crystal & space group & system & theory & remark & highest Γ-point phonon frequency [1/cm] & expt. \\
\hline
Al$_{4}$SbAs$_{3}$ & P$\bar{4}$3m, cubic & +1.5% biaxial strain in the (001) plane, other dimensions held & MACE-MPA-0+D3(BJ) (machine-learned potential) & without LO-TO splitting & 328 & - \\
rock-salt hafnium nitride & - & -2.4% biaxial strain in the (001) plane, other dimensions held & GGA-PBE & without LO-TO splitting & 559 & - \\
Na$_{3}$LiAl$_{4}$O$_{8}$ & C2, monoclinic & - & MACE-MPA-0 (machine-learned potential) & without LO-TO splitting & 848 & - \\
Bi$_{2}$Te$_{3}$ (bismuth telluride) & - & freestanding sheet, +2.25% biaxial strain in its plane & PBE+D4 & without LO-TO splitting & 141 & - \\
SiGe & Pm, monoclinic & - & GFN1-xTB (tight binding) & without LO-TO splitting & 432 & Si0.5Ge0.5 (diamond-type random alloy, Fd-3m): highest zone-centre phonon 490 cm⁻¹ (film, 300 K, Raman scattering) \\
Al$_{2}$RuFeO$_{6}$ & C2/m, monoclinic & - & SevenNet-l3i5 (machine-learned potential) & without LO-TO splitting & 769 & - \\
MgS & P3m1 & -1% biaxial strain in the (0001) plane & r2SCAN meta-GGA & without LO-TO splitting & 431 & unstrained MgS (Fm-3m): highest zone-centre phonon 240 cm⁻¹ (infrared spectroscopy) \\
Ir$_{3}$RhAl$_{4}$ & Im$\bar{3}$m, cubic & - & GGA-PBE & without LO-TO splitting & 335 & - \\
In$_{4}$PAs$_{2}$Sb & Pm, monoclinic & - & GGA-PBE & without LO-TO splitting & 280 & - \\
CdZnO2 & P-4m2 & - & GGA-PBE & without LO-TO splitting & 492 & - \\
MgHgSeTe & R3m, rhombohedral & - & PET-OMat-S (machine-learned potential) & without LO-TO splitting & 231 & - \\
Cu$_{2}$ZnSnO$_{4}$ & P$\bar{3}$m1, trigonal & - & MACE-MPA-0 (machine-learned potential) & without LO-TO splitting & 658 & - \\
RuAl$_{2}$ & Fddd, orthorhombic & -1% uniaxial strain along [100] & r2SCAN meta-GGA & without LO-TO splitting & 482 & - \\
Ti$_{2}$V$_{2}$Si$_{3}$Hf & Pmmm, orthorhombic & - & PET-OMat-S (machine-learned potential) & without LO-TO splitting & 383 & - \\
SnSi3 & R3m & +1.5% uniaxial strain along [11-20], other dimensions held & GGA-PBEsol & without LO-TO splitting & 459 & - \\
W$_{2}$Se$_{3}$S & - & freestanding sheet, +2% biaxial strain in its plane & GGA-PBE & without LO-TO splitting & 374 & - \\
GaAlNSb & Pm, monoclinic & - & PET-OMat-S (machine-learned potential) & without LO-TO splitting & 613 & - \\
CdPbSe2 & P4/mmm & - & DFT-LDA & without LO-TO splitting & 129 & - \\
Zr$_{2}$GeSiS$_{8}$ & Pmmm, orthorhombic & - & MACE-MPA-0 (machine-learned potential) & without LO-TO splitting & 390 & - \\
Pd$_{4}$GeTi & P$\bar{6}$m2, hexagonal & - & SevenNet-l3i5 (machine-learned potential) & without LO-TO splitting & 220 & - \\
ScTaO$_{4}$ (scandium tantalate) & I$\bar{4}$m2, tetragonal & - & MACE-MPA-0 (machine-learned potential) & without LO-TO splitting & 643 & - \\
TlIn$_{2}$P$_{3}$ & I$\bar{4}$m2, tetragonal & - & PET-OMat-S (machine-learned potential) & without LO-TO splitting & 302 & - \\
LiAsCr$_{4}$O$_{8}$ & Imm2, orthorhombic & - & SevenNet-0 (machine-learned potential) & doubtful; without LO-TO splitting & 589 & - \\
magnesite (magnesium carbonate) & R$\bar{3}$c, rhombohedral & - & DFT-LDA & doubtful; without LO-TO splitting & 1489 & highest zone-centre phonon 1446 cm⁻¹ (single crystal, Raman) \\
Mn$_{3}$Co$_{2}$O$_{5}$ & R$\bar{3}$m, rhombohedral & - & rigid-ion Morse (force field) & without LO-TO splitting & 636 & - \\
ScRh$_{3}$C & Pm$\bar{3}$m, cubic & on the lattice of ErRh3C & SevenNet-l3i5 (machine-learned potential) & without LO-TO splitting & 277 & - \\
RuCoTiSi$_{6}$ & Imm2, orthorhombic & - & SevenNet-l3i5 (machine-learned potential) & without LO-TO splitting & 425 & - \\
hexagonal ReB2 & P63/mmc & +1% uniaxial strain along [1-100] & r2SCAN meta-GGA & without LO-TO splitting & 796 & - \\
Zn$_{2}$SnSiO$_{6}$ & R3, rhombohedral & - & rigid-ion Morse (force field) & without LO-TO splitting & 835 & - \\
cubic lanthana & Ia$\bar{3}$, cubic & +2.4% biaxial strain in the (111) plane & GGA-PBEsol & without LO-TO splitting & 503 & unstrained La2O3 (P-3m1): highest zone-centre phonon 408 cm⁻¹ (single crystal, Raman spectroscopy) \\
SrSc$_{2}$ZrO$_{6}$ & R32, rhombohedral & - & MACE-MPA-0 (machine-learned potential) & without LO-TO splitting & 705 & - \\
beta-silicon nitride & - & -0.75% biaxial strain in the (0001) plane & GGA-PBE & without LO-TO splitting & 1040 & unstrained Si3N4 (P63/m): highest zone-centre phonon 1047 cm⁻¹ (Raman) \\